First-principles data

cubic barium hexafluorotitanate (Fm-3m, No. 225) by PET-MAD-S 1.6 (machine-learned potential) -> volume per atom 23 Å³/atom
cubic LiTaIrAl (F-43m, No. 216), neutral tantalum antisite on the lithium site, 32-atom simulation cell by r²SCAN+rVV10 (remark: doubtful: the moment doesn't fit the electron count, so bands are partly filled on this k-mesh) -> total magnetic moment per cell 2.173 μB, max. atomic spin moment m<sub>s</sub> 0.791 μB
GaGe2Bi, (110) film, about 8 Å thick, with Sn for the outermost Bi by DFT-LDA -> work function Φ 4.3 eV
(10-10)-oriented hexagonal MgYAl surface (P6<sub>3</sub>/mmc, No. 194), film thickness 8.7 Å by HSEsol -> work function Φ 3.6 eV
rhombohedral KNbO3 (R3m), Se substituting for Nb, 1 in 9 by r²SCAN+rVV10 -> total magnetic moment per cell 1 μB, max. atomic spin moment m<sub>s</sub> 0.146 μB
BaLaCuS3 (P21/m), (010) surface, 4.1 Å film by HSE12s -> calculated E<sub>g</sub>^dir 2.795 eV
tetragonal Ge<sub>2</sub>Si<sub>5</sub> (I-4m2, No. 119), neutral missing germanium atom (site 1 of 2), germanium-rich, 70 atoms/cell by PET-OMat-S (machine-learned potential) -> E<sub>form</sub> 2.8 eV
tetragonal MnAu<sub>9</sub>Ag<sub>2</sub> (P4/mmm, No. 123), neutral hydrogen interstitial, 24-atom cell, chemical potentials of the pure elements by DFT (r2SCAN) (remark: not the ground state) -> E<sub>form</sub> 1.0 eV
(11-20)-oriented hexagonal CoCu<sub>2</sub> surface (P-6m2, No. 187), film thickness 6.2 Å by DFT (r2SCAN) -> work function Φ 4.5 eV
orthorhombic ordered Hf<sub>1.5</sub>Ti<sub>0.5</sub>Pt<sub>3</sub>Ni<sub>3</sub> (Fmm2, No. 42) by DFT (PBEsol) -> calculated band gap E<sub>g</sub> 0.0 eV
orthorhombic SrCaSn (Pnma, No. 62) by hybrid DFT (HSE06) -> ρ<sub>calc</sub> 3.863 g/cc, average nearest-neighbor distance 3.298 angstrom, lattice parameter a 8.469 angstrom, lattice constant b 5.178 angstrom, unit-cell edge length c 9.661 angstrom, mean bond length at the Sr site for 16-fold coordination 3.996 angstrom; vs experimental value: a = 8.421, b = 5.168, c = 9.685 Å (single crystal, single-crystal X-ray diffraction, on the paper's own axes)
TaNbO5 (Cc), neutral H interstitial, 28-atom cell by hybrid DFT (HSE06) -> largest host-atom relaxation distance 0.619 angstrom